How well do first-principles methods describe C7H6ClN5Zn (Cc)?

Volume. Calculations give 11.49 Å³/atom with r2SCAN+rVV10. Measurements give 11.95 Å³/atom (296 K, diffraction).